Calculated properties

With HSE06, we obtain for Li4GeO4 (Cmcm) an E_f of -2.06 eV per atom.
Calculations on orthorhombic Al(SO4)F (Pnma) with HSE06 yield an average volume per atom of 10.8 Å³ per atom.
With r2SCAN+U, we obtain for rhombohedral Co3Al3Cr2O12 (R3) a shear modulus of 149.4 GPa and an elastic modulus of 371 GPa.
With HSE06, we obtain for Na3P11 (Pbcn) an E_f of -0.29 eV per atom.
With HSE06, we obtain for trigonal Ba4La2SiTe5 (P-3m1) a calculated energy gap of 0.65 eV.
With r²SCAN, we obtain for rhombohedral mercuric selenide (R-3) an average volume per atom of 34.8 Å³ per atom. Experiment gives HgSe (F-43m) a volume of 27.98 Å³/atom (diffraction).
With r²SCAN, we obtain for Th7Ni3As14 (Imm2) an E_f of -1.10 eV per atom.
Calculations on 2H-barium cobaltite (double counting: following, kelvin: 300) with PBEsol+DMFT at 300 K yield a relative DMFT spectral weight of the magnetic ions at the poorer gap edge (taken as 0 for no gap or a gap set by a wide band) of 0.0 %.